Calculated properties

* AlB2-type YB2 [P6/mmm]: LDA density of states within about 0.4 eV of the Fermi energy 0.352 states/eV per atom
* AlBP2 [No. 156], -1% biaxial strain in the (11-20) plane: GGA-PBE atomic volume 15.9 Å³ per atom
* sphalerite ZnSe: PBEsol on HSE06 bands+SOC orientation-averaged electron mobility at room temperature 799.4 cm² V⁻¹ s⁻¹, 300 K electron mobility averaged within the strain plane 799.4 cm² V⁻¹ s⁻¹, mobility of electrons along the normal to the strained plane at room temperature 799.4 cm² V⁻¹ s⁻¹, one-third of the trace of the hole mobility tensor at room temperature 77.03 cm² V⁻¹ s⁻¹, average hole drift mobility in the plane of strain at room temperature 77.03 cm² V⁻¹ s⁻¹, hole mobility perpendicular to the strained plane at room temperature 77.03 cm² V⁻¹ s⁻¹; vs experiment: electron mobility = 530 cm²/(V s) (zincblende, 298 K), hole mobility = 28 cm²/(V s) (300 K, undoped)
* LuAuSn [No. 216]: WC atomic volume 23.6 Å³ per atom; vs experiment: volume = 23.58 Å³/atom (diffraction)
* ZrPt2Si2 [I4/mmm]: GGA-PBEsol theoretical band gap 0.00 eV
* hcp Zn [P63/mmc]: GGA-PBEsol unit-cell edge length a 2.609 Å, cell parameter along the c axis 4.797 Å, mass density 7.675 g/cm3, average nearest-neighbor distance ⟨d_NN⟩ 2.609 Å, distance from zinc to the closest atom in its first coordination shell 2.609 Å, longest Zn–neighbour distance in the first coordination sphere 2.833 Å; vs experiment: a = 2.665, c = 4.947 Å (293 K), density = 7.14 g/cm³ (distorted hcp, 298 K)
* HfPd2Ga [Fm-3m]: PET-OMAD-S (machine-learned potential) lowest q = 0 optical phonon frequency ν_opt (minus sign if imaginary) 87.12 cm-1
* TiAl3-type TaGa3, on the lattice of TaAl3: GGA-PBE density of states within about 0.2 eV of the Fermi energy 0.227 states/eV per atom
* TiNb2CN2 [P-6m2]: GGA-PBEsol (remark: without LO-TO splitting) highest optical phonon frequency at Γ 672 cm-1
* HfTaN2 [No. 187]: GGA-PBEsol bulk resistivity at room temperature 21.5 micro-ohm cm
* WMoGeSi3 [No. 99]: GGA-PBEsol formation energy from the elements -0.42 eV atom⁻¹
* rock-salt SrS [Fm-3m]: PET-OMAD-S (machine-learned potential) polycrystalline Poisson's ratio ν (Hill average) 0.241, polycrystalline P-wave velocity 5.023 km/s, aggregate shear-wave velocity V_S 2.934 km/s, Debye characteristic temperature from elastic data 324.5 K
* KSn [No. 63]: GGA-PBE (remark: doubtful) mean Fermi velocity ⟨v_F⟩ 4.410 10⁵ m/s
* SrHBr [No. 129]: GGA-PBEsol bulk modulus K 38 GPa
* fluorite-type SrF2, -3.6% biaxial strain in the (001) plane: PET-OMat-S (machine-learned potential) E_strained − E_unstrained 18.12 meV/atom, ⟨σ_∥⟩ (tension positive) -4.978 GPa
* SrAgTeF [No. 129]: LDA atomic volume 20.9 Å³ per atom